Crystal, Symmetry, Case, Method, Result, expt.
Ge2 Ir1 Mn2 Sc3 Sn1, "Amm2, #38", +1.5% axial strain in the [010] direction, MACE-MPA-0 (machine-learned potential), strain energy per atom 1.000 meV atom⁻¹; longitudinal stress in uniaxial tension (+) or compression (−) 1.198 GPa, -
Al6 C3 N2, "R-3m, #166", pressurized to 6 GPa, SCAN+rVV10, volume 10.8 A^3/atom, Al6 C3 N2 (R-3m) at ambient pressure: volume = 11.08 Å³/atom (diffraction)
Ge1 Mn1 O2, "P4/nmm, #129", -, r2SCAN+rVV10, density of states within about 0.2 eV of the Fermi energy 0.070 states/eV per atom; electron spin polarization in an energy window around E_F 61.21 %; maximum spin magnetic moment on a single atom 4.420 Bohr magnetons, -
Ag5 Pt5 Sn2, "Pmmm, #47", -, PBEsol, density of states within about 0.4 eV of the Fermi energy 0.453 states/eV per atom, -
Au1 Cs1 Hg1 Te2, "Cmme, #67", -, r2SCAN, effective mass of electrons 0.47 m_0, -
ScCo3B2, P6/mmm, -, WC, volume 9.9 A^3/atom, volume = 10.23 Å³/atom (diffraction)
Ag1 Pb1 Y1, "P63/mmc, #194", -, rev-vdW-DF2, density of states within about 0.2 eV of the Fermi energy 0.624 states/eV per atom, -
Gd1 Zn2, "Fd-3m, #227", -, PBEsol, magnetic moment 0.00 μB/atom, -